First-principles data

phenacite-type germanium nitride, +1% (0001) biaxial strain by DFT-PBE → computed bandgap 1.95 eV
K2BrI (space group P4/mmm), +6.75% shear strain between [100] and [001] by DFT-PBE → strain energy per atom 0.906 meV atom⁻¹, τ_shear 0.121 GPa
PtIrGeSi (space group P21/m, #11) by DFT-PBE → average DOS within approximately ±0.2 eV of the Fermi level 0.152 states/eV per atom
MoTiN2 (space group P-6, #174), +4.5% (0001) biaxial strain by PET-OMat-S (machine-learned potential) → average volume per atom 11.3 Å³ per atom
w-BN (space group P63mc), -0.75% biaxial strain in the (0001) plane by PBE+D3(BJ) → average volume per atom 5.8 Å³ per atom; vs measured: unstrained BN (F-43m): volume = 5.91 Å³/atom (diffraction)
KNbO3 (space group Pm-3m), +1.5% shear strain between [001] and [110] by PET-OMat-S+D3(BJ) (machine-learned potential) → strain energy per atom 0.827 meV atom⁻¹, τ_shear 1.335 GPa
Ti5NbC2N2 (space group C2, #5) by MACE-MPA-0 (machine-learned potential) → softest optical mode frequency at q = 0 (negative if unstable) 174.8 cm-1
PtHfS2Se2 (space group P2/m, #10) by hybrid DFT (HSE06) → computed bandgap 1.01 eV
MoWTa2S8 (space group Pmm2, #25), -3% (010) biaxial strain by PBE+D3(BJ) → average DOS within approximately ±0.4 eV of the Fermi level 0.434 states/eV per atom
CsCl-type iron monoaluminide, +2% uniaxial strain parallel to [001] by RPBE → average DOS within approximately ±0.2 eV of the Fermi level 1.167 states/eV per atom, mean carrier speed at the Fermi energy 2.858 10⁵ m/s, spin polarization near the Fermi level -78.63 %, largest single-site spin moment (m_max) 0.778 Bohr magnetons, strain energy per atom 2.087 meV atom⁻¹, σ_uniaxial (tensile > 0) 2.520 GPa; vs measured: unstrained FeAl (Pm-3m): ordered moment = 0 μB (for Fe)
BiZn (space group Pbca, #61) by DFT-PBEsol → longest Bi–neighbour distance in the first coordination sphere 3.013 Å
Ga3As2P (space group P3m1, #156), fixed In3As2P cell by DFT-PBEsol (remark: doubtful) → elastic modulus C44 28.91 GPa, Poisson's ratio (Voigt–Reuss–Hill average) 0.006, longitudinal wave velocity of the polycrystalline aggregate 3.907 km/s, S-wave velocity of the polycrystalline material 2.754 km/s, elastic Debye temperature θD 295.4 K
cristobalite-like boron phosphate, +0.75% (001) biaxial strain by MACE-MPA-0+D3(BJ) (machine-learned potential) → strain energy per atom 0.259 meV atom⁻¹, average in-plane normal stress (+ tensile, − compressive) 0.518 GPa
Al2B2N3P (space group P3m1, #156) by SevenNet-0 (machine-learned potential) (remark: doubtful: it includes the strain energy of another functional's geometry) → E_f -0.33 eV/atom
AlAgCoTi (space group P4mm, #99) by LAK → net magnetic moment μ 0.36 Bohr magnetons per atom
IrNiSi4 (space group R-3m) by DFT-PBE → average volume per atom 14.6 Å³ per atom